Calculations on monoclinic C₁₀H₁₀N₁₂NiO₂ (space group P2₁/c) with HSE06 yield a theoretical VBM–CBM gap of 3.75 eV.
With HSE06, we obtain for Cu2CoSn3S8 (space group R-3m) a theoretical VBM–CBM gap of 0.77 eV.
Calculations on orthorhombic yttrium fluoroselenide (space group Cmcm) with HSE06 yield a theoretical VBM–CBM gap of 3.36 eV.
Calculations on Nb2NiS4 (space group C2/m) with HSE06 yield a theoretical VBM–CBM gap of 0.00 eV.
With r2SCAN, we obtain for tetragonal zirconium copper germanide ZrCuGe (space group I4/mmm) a theoretical VBM–CBM gap of 0.00 eV.
With HSE06, we obtain for Ruddlesden–Popper bilayer strontium ruthenate (space group I4/mmm) a theoretical VBM–CBM gap of 0.00 eV.
With HSE06, we obtain for rhombohedral barium calcium telluride BaCaTe₂ (space group R3̄m) a theoretical VBM–CBM gap of 2.15 eV.
Calculations on TlUV2O8 (space group P-3m1) with HSE06 yield a theoretical VBM–CBM gap of 3.35 eV.
With HSE06, we obtain for tetragonal rubidium sodium vanadium oxide RbNa₂VO₄ (space group I4̄2m) a theoretical VBM–CBM gap of 5.49 eV.
Calculations on cubic Mn₂TiGa intermetallic (space group Fm3̄m) with r2SCAN yield a theoretical VBM–CBM gap of 0.00 eV.
Calculations on marcasite-type ruthenium diantimonide (space group Pnnm) with HSE06 yield a theoretical VBM–CBM gap of 0.49 eV. In experiments on RuSb2 (Pnnm), the band gap is 0.29 eV (marcasite, single crystal, electrical resistivity).
With HSE06, we obtain for pyrite-type platinum dioxide a theoretical VBM–CBM gap of 1.25 eV. Experimentally, PtO2 (P-3m1) has a band gap of 1.3 eV (film, optical).
With HSE06, we obtain for monoclinic C₂H₁₂Br₄HgN₂O (space group P2₁/m) a theoretical VBM–CBM gap of 3.57 eV.
Calculations on RbK6O2 (space group Ibam) with HSE06 yield a theoretical VBM–CBM gap of 0.00 eV.
Calculations on Li2USe3 (space group C2/m) with r2SCAN yield a theoretical VBM–CBM gap of 0.00 eV.
With HSE06, we obtain for orthorhombic calcium zinc bismuth antimonide Ca₂ZnBiSb (space group Cmc2₁) a theoretical VBM–CBM gap of 0.45 eV.